Simulation summary

DFT-LDA gives Al3Ga5N8 (Pmm2) (remark: doubtful: it includes the strain energy of another functional's geometry) a ΔH_f of -0.6 eV atom⁻¹.
GGA-PBE predicts that ordered Ta₀.₅Nb₀.₅N (Imm2, No. 44) (remark: doubtful: it includes the strain energy of another functional's geometry) has a ΔH_f of -1.1 eV atom⁻¹.
GGA-PBEsol gives SnPb3S4 (Cmmm) a ΔH_f of -0.5 eV atom⁻¹.
GGA-PBE predicts that Co₃Ag₃In₂Bi₂ (Pmm2, No. 25) (remark: doubtful: it includes the strain energy of another functional's geometry) has a ΔH_f of 0.3 eV atom⁻¹.
GGA-PBE predicts that Ni₃Cu₃Sb₂ (Pmm2, No. 25) (remark: doubtful: it includes the strain energy of another functional's geometry) has a ΔH_f of 0.0 eV atom⁻¹.
PW91 predicts that KTiO₃ (P4mm, No. 99) has a ΔH_f of -2.3 eV atom⁻¹.
PBE+U gives BaCuCoF₇ (C2, No. 5) a ΔH_f of -2.7 eV atom⁻¹.
DFT-LDA predicts that pyrochlore Y₂Mn₂O₇ (remark: doubtful: it includes the strain energy of another functional's geometry) has a ΔH_f of -3.0 eV atom⁻¹.
DFT-LDA predicts that Ge₃S₄Se₂ (P-3m1, No. 164) (remark: doubtful: it includes the strain energy of another functional's geometry) has a ΔH_f of -0.2 eV atom⁻¹.
GGA-PBE gives ordered Ta₀.₃₇₅Nb₀.₆₂₅N (P3m1, No. 156) (remark: doubtful: it includes the strain energy of another functional's geometry) a ΔH_f of -1.2 eV atom⁻¹.
SCAN gives Ca2Nb2O7 (Cmc21) (remark: doubtful: it includes the strain energy of another functional's geometry) a ΔH_f of -3.3 eV atom⁻¹. Experimentally, Ca2Nb2O7 (P21) has a formation enthalpy of -3.153 eV/atom (298.15 K).
GGA-PBEsol predicts that Ba₃NP (Pm-3m, No. 221) (remark: doubtful) has a ΔH_f of -0.6 eV atom⁻¹.
PBE+U predicts that MgEu₂Ru₂ (P4/mbm, No. 127) has a ΔH_f of 0.3 eV atom⁻¹.
MACE-MPA-0 (machine-learned potential) gives a 2D sheet of PbTaVS₆ a ΔH_f of -0.6 eV atom⁻¹.
GGA-PBEsol gives Li₂TaNbP₂I₂ (P-6m2, No. 187) a ΔH_f of -0.5 eV atom⁻¹.
revPBE predicts that PbHf2W2S6 (P4/mmm) (remark: doubtful: it includes the strain energy of another functional's geometry) has a ΔH_f of -0.6 eV atom⁻¹.
GGA-PBEsol predicts that Fe3NiO (Pm-3m) has a ΔH_f of -0.2 eV atom⁻¹.
r2SCAN meta-GGA gives Si₆C₅Ge (Pmm2, No. 25) a ΔH_f of -0.1 eV atom⁻¹.
GGA-PBEsol gives Sn5S3Se2 (R-3m) a ΔH_f of -0.5 eV atom⁻¹.
r2SCAN meta-GGA gives WP (P-6m2) a ΔH_f of -0.4 eV atom⁻¹.
DFT-LDA predicts that SnSSe (C2) (C2 order) (remark: doubtful: it includes the strain energy of another functional's geometry) has a ΔH_f of -0.3 eV atom⁻¹.
DFT-LDA gives WReS₂Se₂ (P-6m2, No. 187) a ΔH_f of -0.5 eV atom⁻¹.
GGA-PBEsol gives NbP (P-6m2, No. 187) a ΔH_f of -1.1 eV atom⁻¹.
rev-vdW-DF2 gives Re₂S₄Cl₅ (P1, No. 1) a ΔH_f of -0.5 eV atom⁻¹.